Calculated properties

c-boron nitride was studied in RPBE, where its electron band mass equals 0.39 m0.
Within DFT-PBEsol, α-germanium(II) telluride (R3m) ((0001)-plane biaxial strain: +1.6%) (remark: doubtful) is found to have an electron band mass of 0.11 m0.
CuAu-ordered InGaP<sub>2</sub> was studied in LAK, where its electron band mass equals 0.12 m0. When InGaP2 (alloy, F-43m) is measured, the electron mass is 0.092 m_e (film, optically detected cyclotron resonance).
zinc-blende AlAs (F-43m) (-1% biaxial strain in the (111) plane) was studied in MS2, where its electron band mass equals 0.32 m0. When unstrained AlAs (zincblende, F-43m) is measured, the electron mass is 0.35 m_e (300 K).
Within revPBE, β-potassium bismuth disulfide (same cell size and shape as TlBiS<sub>2</sub>) is found to have an electron band mass of 0.26 m0.
Na2Te (Fm-3m) (-0.8% biaxial strain in the (001) plane) was studied in DFT-PBE, where its electron band mass equals 0.22 m0.
zinc-blende boron monophosphide (F-43m) was studied in optB88-vdW, where its electron band mass equals 0.32 m0. In experiments on it, the electron mass is 0.67 m_e (zincblende, 300 K).
B1 calcium monoselenide (-3% equibiaxial strain in (001), other strain components zero) was studied in DFT-PBEsol (remark: doubtful), where its electron band mass equals 0.35 m0.
NaNbN<sub>2</sub> (R-3m) was studied in DFT-PBE, where its electron band mass equals 0.63 m0.
Within mBJ, zinc silicon nitride (R-3m) (+1.6% equibiaxial strain in (0001), other strain components zero) is found to have an electron band mass of 0.45 m0.
AlBN<sub>2</sub> (R3m) was studied in DFT (LDA), where its electron band mass equals 0.40 m0.
HgZn<sub>2</sub>SeTe<sub>2</sub> (I-4m2) was studied in DFT-PBEsol (remark: doubtful: the gap is so narrow that the bands may be inverted), where its electron band mass equals 0.03 m0.